Computed values

| crystal | space group | system | measured | method | remark | result |
|---|---|---|---|---|---|---|
| rhombohedral Na2MgHgF6 | R3 | - | - | GW (G0W0 from PBEsol) | - | calculated band gap 6.2 eV |
| trigonal LiRuF6 | P312 | - | - | LDA | doubtful: it includes the strain energy of another functional's geometry | energy of formation -2.2 eV/atom |
| rhombohedral Zn4SSe2Te | R3m | - | - | LDA | - | energy of formation -0.4 eV/atom |
| MgYCu2 | Fm-3m | - | - | r²SCAN | - | density of states within about 0.2 eV of the Fermi level 0.736 states/eV per atom; mean Fermi velocity 4.854 10⁵ m/s; Drude plasma energy (mean over directions) 5.572 eV; resistivity times mean free path, ρλ (mean over directions) 9.516 10⁻¹⁶ Ω m² |
| rhombohedral Mg2SnGeO6 | R3 | - | - | TM | doubtful: the cell isn't fully relaxed | hole mass (harmonic mean over directions) 1.853 m_e |
| cubic ZrRhSb | F-43m | - | - | PET-OMAD-S (machine-learned potential) | - | bulk modulus 132 GPa |
| orthorhombic Sn2Si2CGe3 | Amm2 | - | - | mBEEF | doubtful: it includes the strain energy of another functional's geometry | energy of formation 0.4 eV/atom |
| Sn2SSeTe2 | P3m1 | +2% biaxial strain in the (0001) plane | - | rVV10 | doubtful: it relaxed to a cell whose proportions differ from the given one's by over 8% | density of states within about 0.2 eV of the Fermi level 0.437 states/eV per atom; energy relative to the unstrained cell 3.915 meV/atom; mean in-plane stress, positive in tension 1.105 GPa |
| ilmenite-type MgSiO3 | - | - | highest zone-centre phonon = 802 cm⁻¹ (powder, 293 K, Raman spectroscopy) | rigid-ion Morse (force field) | without LO-TO splitting | top optical phonon 919 cm-1 |
| cubic Y3InN | Pm-3m | - | - | AM05 | - | energy of formation -1.2 eV/atom |
| In3Al3N5As | P3m1 | - | - | BEEF-vdW | - | density of states within about 0.4 eV of the Fermi level 0.149 states/eV per atom |
| tetragonal BaCaSbF | P4/nmm | - | - | BEEF-vdW | - | calculated band gap 1.2 eV |
| tetragonal Pt2HfGe2 | I4/mmm | - | - | r²SCAN | - | energy of formation -0.4 eV/atom |
| monoclinic ScNbO4 | C2/m | +0.8% (001) biaxial strain | - | MACE-MPA-0 (machine-learned potential) | without LO-TO splitting | top optical phonon 837 cm-1 |
| CaMgC4 | Cmmm | - | - | r²SCAN | - | volume 15 Å³/atom |
| tetragonal InScB2Sb4 | I-42m | - | - | revTPSS | - | density of states within about 0.2 eV of the Fermi level 0.274 states/eV per atom |
| hexagonal ZrNiAl | P63/mmc | - | - | r2SCAN+rVV10 | - | volume 16 Å³/atom |
| tetragonal Cs2MgH4 | I4/mmm | - | Cs2MgH4 (Pnma): volume = 23.59 Å³/atom (diffraction) | PET-OMat-S+D3(BJ) (machine-learned potential) | - | volume 19 Å³/atom |
| rhombohedral GaAl4Sb3As2 | R3m | - | - | MN12-SX | - | calculated band gap 0.6 eV |
| orthorhombic Sr3CaS2O2 | Cmmm | - | - | PBEsol | doubtful: the cell and its end members may not have kept one structure | energy of mixing from Sr3CaO4 and Sr3CaS4 in the Cmmm structure 266.6 meV/atom |
| rhombohedral SrPbF6 | R-3 | +2.25% [1-100]/[11-20] shear strain | - | r2SCAN+rVV10 | - | calculated band gap 4.6 eV |
| FePd | I41/amd | +1% biaxial strain in the (001) plane, other dimensions held | - | r²SCAN | - | mean distance to the nearest neighbour 2.685 Å; shortest distance from Fe to its first shell of neighbours 2.685 Å; longest distance from Fe to its first shell of neighbours 2.719 Å |
| Ga2Al3P4As | Imm2 | at 2 GPa | - | RS-DDH | - | calculated band gap 2.2 eV |
| monoclinic Na2LaBiTe4 | P2/m | - | - | r²SCAN | - | static permittivity 33 |